Computed values

Formula  Space group  experiment  Theory  Bulk modulus B$_0$ [GPa]
Cd$_3$HgSe$_2$Te$_2$  Pmm2, #25  -  Stillinger-Weber (force field)  47
MgN$_2$Si  P3m1, #156  MgN2Si (Pna21): bulk modulus = 184 GPa (powder)  DFT (LDA)  161
PbSSnTe  R3m, #160  -  PET-OMAD-S (machine-learned potential)  46
yttrium scandium aluminum nitride YSc$_2$AlN$_4$  C2/m, #12  -  PET-MAD-S 1.6 (machine-learned potential)  183
BiSb3SeTe5  R3m  -  PET-MAD-S 1.6+D3(BJ) (machine-learned potential)  32
cubic AlP  -  bulk modulus = 95 GPa  DFT-r2SCAN  91
potassium silver indium hydride K$_4$AgInH$_8$  Cmmm, #65  -  PET-OMAD-S (machine-learned potential)  12
Co  Fd$\bar{3}$m, #227  Co (P63/mmc): bulk modulus = 191.4 GPa (300 K)  DFT-PBEsol  222